Calculated properties

HSE06@PBE run on monoclinic ZrO2 in P21/c, (010) surface, 7.8 Å film finished: computed band-gap energy = 3.56 eV; vs observed: bulk ZrO2 (P21/c): band gap 5.5 eV
r2SCAN run on melilite-type La2Si3N4O3, (100)-oriented surface, 3.9 Å slab finished: computed band-gap energy = 3.17 eV